La3IrSi (space group Pmc21) was studied in PBE, where its volume equals 27 Å³ per atom. FeMoB (space group Pnma) (spin polarization neglected) was studied in PBE, where its volume equals 10 Å³ per atom. NbHoSr₂O₆ (space group I4/m) was studied in r²SCAN, where its volume equals 14 Å³ per atom. SnBiBr₂ (space group P3̄m1) was studied in vdW-DF-cx, where its volume equals 34 Å³ per atom. Within HSE06+D3, NaCuSe (space group P63/mmc) is found to have a volume of 18 Å³ per atom. In experiments on NaCuSe (P4/nmm), the volume is 19.11 Å³/atom (diffraction). K2AgBSe4 (space group P-1) was studied in r2SCAN+rVV10, where its volume equals 32 Å³ per atom. Within r²SCAN, Ag₂GdSi₂ (space group I4/mmm) is found to have a volume of 19 Å³ per atom. TbB₃O₆ (space group Ibam) was studied in PBE, where its volume equals 10 Å³ per atom. As measured, TbB3O6 (C2/c) has a volume of 9.72 Å³/atom (293 K, diffraction). LiMnCrCl6 (space group R3) was studied in PBE, where its volume equals 22 Å³ per atom. Within r²SCAN, MgNi4B (space group P6/mmm) is found to have a volume of 11 Å³ per atom. NiK₃O₂ (space group I4/mmm) was studied in r²SCAN, where its volume equals 21 Å³ per atom. Experimentally, NiK3O2 (P41212) has a volume of 21.34 Å³/atom (diffraction). Within r²SCAN, Mg₃Li₄GeAs₂ (space group P3m1) is found to have a volume of 18 Å³ per atom. Within r²SCAN, BiSCl (space group Pnma) is found to have a volume of 27 Å³ per atom. In experiments on BiSCl (Pnma), the volume is 25.79 Å³/atom (diffraction). Within r2SCAN+rVV10, Fe(OH)₂Cl·H₂O (space group P1) is found to have a volume of 10 Å³ per atom. K2CdO2 (space group Pbcn) was studied in r²SCAN, where its volume equals 19 Å³ per atom. As measured, it has a volume of 19.20 Å³/atom (diffraction). Within r²SCAN, CoCO3 (space group R-3c) is found to have a volume of 9 Å³ per atom. When it is measured, the volume is 9.39 Å³/atom (diffraction).